formula & symmetry & case & theory & volume [Å³/atom] & observed \\
\hline
CNNbZr & No. 123 & - & DFT (r2SCAN) & 11.7 & - \\
TaNS & P21/c & - & SevenNet-0 (machine-learned potential) & 13.5 & - \\
Cs2Au2Br5Cl & Fmm2 & +3% biaxial strain in the (001) plane & DFT (PBE) & 38.2 & - \\
AgZr & No. 221 & - & rVV10 & 20.7 & AgZr (P4/nmm): volume = 19.85 Å³/atom (diffraction) \\
AsGaIn$_{2}$P$_{2}$ & No. 156 & - & DFT (PBE) & 25.8 & - \\
KLaO$_{6}$Ti$_{2}$ & No. 123 & - & DFT (PBEsol) & 11.8 & - \\
AgCuSn & No. 139 & +1% uniaxial strain parallel to [110] & DFT (r2SCAN) & 18.5 & - \\
GeSiTa & No. 8 & - & DFT (PBE) & 15.7 & - \\